DFT results

Crystal & Symmetry & Case & Method & Volume per atom [Å^3/atom] & measured \\
\hline
monoclinic LaPd2In2 & P2_1/m, no. 11 & - & DFT (r2SCAN) & 21.6 & - \\
cubic Dy3Au3P4 & I-43d, no. 220 & - & DFT (r2SCAN) & 20.0 & - \\
Y4BiSe2 & Cmcm & - & r2SCAN+rVV10 & 26.9 & - \\
Cd2SnAs4 & Pnma & - & DFT (r2SCAN) & 26.3 & - \\
orthorhombic SmGaSb2 & C222_1, no. 20 & - & DFT (r2SCAN) & 26.3 & volume = 25.77 Å³/atom (295 K, diffraction) \\
tetragonal AgZn2InTe4 & I-4, no. 82 & - & r2SCAN+rVV10 & 30.6 & - \\
monoclinic magnesium orthotellurate & P2_1/c, no. 14 & - & DFT (r2SCAN) & 10.3 & - \\
tetragonal Al2SeS2 & I4_1md, no. 109 & - & r2SCAN+rVV10 & 24.0 & - \\
cubic Ru2VIn & Fm-3m, no. 225 & - & hybrid DFT (HSE06) & 14.6 & - \\
tetragonal TiW7 & P4/mmm, no. 123 & - & r2SCAN+rVV10 & 15.7 & - \\
tetragonal Ag3SiTe4 & I-42m, no. 121 & - & r2SCAN+rVV10 & 30.0 & - \\
cubic Cu6InO8 & Fm-3m, no. 225 & - & DFT (r2SCAN) & 12.7 & - \\
Ta3SiS6 & P63/mcm & no spin & r2SCAN+rVV10 & 18.1 & - \\
Lu2Te3 & Fddd & - & r2SCAN+rVV10 & 32.5 & - \\
hexagonal Hf5Si3N & P6_3/mcm, no. 193 & - & DFT (PBEsol) & 15.9 & - \\
rhombohedral Th2GeI2 & R-3m, no. 166 & - & rVV10 & 35.6 & - \\
tetragonal KCaP & P4/nmm, no. 129 & - & DFT (r2SCAN) & 31.3 & - \\
La3CrSi6O18 & P312 & - & DFT (r2SCAN) & 13.7 & - \\
monoclinic Cu4Al7SbO16 & P2/m, no. 10 & - & r2SCAN+U & 9.9 & - \\
tetragonal ordered CdTe0.25S0.75 & I-42m, no. 121 & - & DFT (r2SCAN) & 27.5 & - \\
stannite-type Cu2CdSiTe4 & - & - & DFT (r2SCAN) & 28.0 & - \\
tetragonal SmCuP2 & I4/mmm, no. 139 & - & DFT (r2SCAN) & 17.6 & volume = 17.90 Å³/atom (diffraction) \\
monoclinic BaPt(AsO4)2 & C2/m, no. 12 & - & DFT (r2SCAN) & 14.5 & - \\
rhombohedral Ti3Nb3Sn2 & R32, no. 155 & - & DFT (r2SCAN) & 18.3 & - \\